DFT results

With r²SCAN, we obtain for dysprosium sulfide (Dy$_{5}$S$_{4}$) (R-3m) a formation energy of -2.00 eV per atom.
Calculations on the (21-30) surface plane of zirconium germanide (Zr$_{2}$Ge) (P-62m) with r²SCAN yield a surface energy σ of 1.97 J/m^2.
With the study of doping limits (r²SCAN+rVV10, against HSE06's band edges), we obtain for ordered AgGaTe$_{0.5}$S$_{1.5}$ (C2) an n-type Fermi-level pinning position below the conduction band edge of 0.67 eV, a p-type doping limit above the VBM of 0.23 eV and a larger of the n-type and p-type doping limits of 0.67 eV.
With r²SCAN, we obtain for AcCuIn$_{4}$ intermetallic (Cmcm) a mass density of 8.33 g/cm³, an energy above the convex hull of competing phases of 14 meV atom⁻¹, an atomisation energy per atom of 3.23 eV per atom and a total density of states (TDOS) at E$_{F}$ of 0.33 per eV per atom.
Calculations on Rh$_{7}$MoSe$_{36}$Cl$_{24}$ (P1) with r²SCAN+rVV10 (remark: the magnetic order is undecided) yield a net magnetization of 0.04 μB/atom.
Calculations on a V$_{Sn}^{0}$ center in mercury tin sulfide (HgSnS) (P2$_{1}$/m) (Sn-rich) with r²SCAN+rVV10 yield an energy of formation of 0.90 eV.
With r²SCAN+rVV10, we obtain for scandium tin oxide (Sc$_{3}$SnO) (Pm-3m) a cell volume per atom of 17.3 Å3/atom.
With r²SCAN+rVV10, we obtain for Sc$_{4}$SbS$_{3}$ (R-3m) an elastic shear modulus of 58 GPa and a tensile modulus of 146 GPa.
With r²SCAN, we obtain for Sc$_{22}$Ge$_{20}$C (I4mm) (spin polarisation off) a formation energy of -0.87 eV per atom.
With r²SCAN, we obtain for ordered Mg$_{0.25}$Hg$_{0.25}$Zn$_{0.5}$S (I-42m) an energy separation to the next conduction band at the CBM of 1.87 eV, a smallest energy separation to the next band among states near the valence band maximum of 0.00 eV, a hole effective mass in the lightest direction of 0.86 mₑ, a maximum eigenvalue of the hole effective-mass tensor of 1.01 mₑ, a magnitude of the exchange splitting of the valence band edge of 0.00 eV and a VB1–VB2 splitting at the VBM of 0.00 eV.
With r²SCAN, we obtain for holmium gallium selenide (Ho$_{2}$GaSe) (Cmcm) (remark: 4f moments left out) a net magnetization of 0.00 μB/atom.
Calculations on magnesium cadmium sulfide (Mg$_{2}$CdS$_{3}$) (Fdd2) with r²SCAN+rVV10 yield a mass density of 3.06 g/cm³, an energy above the convex hull of competing phases of 39 meV atom⁻¹ and an atomisation energy per atom of 3.72 eV per atom.
Calculations on barium copper vanadium sulfide (Ba$_{2}$Cu$_{3}$VS$_{6}$) (C2/c) with HSE06 yield a theoretical direct band gap of 1.78 eV, a mass density of 4.41 g/cm³ and an energy above the convex hull of competing phases of 39 meV atom⁻¹.
Calculations on SrCu$_{4}$Sn$_{2}$ intermetallic (I4/mcm) with r²SCAN yield a formation energy of -0.23 eV per atom.
With r²SCANh, we obtain for ZnIn17Al18P36 (Pm) a mass density of 3.68 g/cm³ and an energy above the convex hull of competing phases of 28 meV atom⁻¹.
With r²SCAN, we obtain for Y$_{2}$Ni$_{2}$In intermetallic (P4/mbm) an elastic shear modulus of 39 GPa and a tensile modulus of 101 GPa.
With HSE06+D3, we obtain for CdSiSb2 (I-42d) a theoretical E$_{gap}$ of 1.22 eV.
With r²SCAN, we obtain for the ordered In$_{0.75}$Al$_{0.25}$P (1 0 2) surface (I-42m) an ionization potential of 5.58 eV.
Calculations on Pd5InSe2 (I4/mmm) with r²SCAN yield a net magnetization of 0.00 μB/atom.
With HSE06, we obtain for bismuth niobium oxide (BiNbO$_{4}$) (Cmc2$_{1}$) a theoretical E$_{gap}$ of 3.75 eV. Experiment gives BiNbO4 (phase not stated) a band gap of 3.5 eV.
With r²SCAN, we obtain for Cr$_{3}$Ni$_{7}$ intermetallic (C2/m) an elastic shear modulus of 100 GPa and a tensile modulus of 254 GPa.
Calculations on barium yttrium oxide (BaY$_{2}$O$_{4}$) (Pnma) (site: Ba) with an estimate of Ce³⁺'s light (r²SCAN+U ΔSCF and a learned potential's force constants) yield an estimated Ce³⁺ Stokes shift of 0.23 eV and an estimated PL linewidth of each Ce(III) doublet component at T = 300 K of 191 meV.
Calculations on the (100) surface of NaTbSe2 (I41/amd) with HSE06, as a correction to r²SCAN+rVV10 (remark: 4f levels left out) yield a HSE06 ionisation potential (IP) of 5.36 eV and an electron affinity χ calculated with HSE06 of 2.94 eV.
Calculations on PtAsS (P213) with r²SCAN yield a mass density of 9.35 g/cm³, an energy above the convex hull of competing phases of 72 meV atom⁻¹, an atomisation energy per atom of 4.28 eV per atom and a total density of states (TDOS) at E$_{F}$ of 0.54 per eV per atom.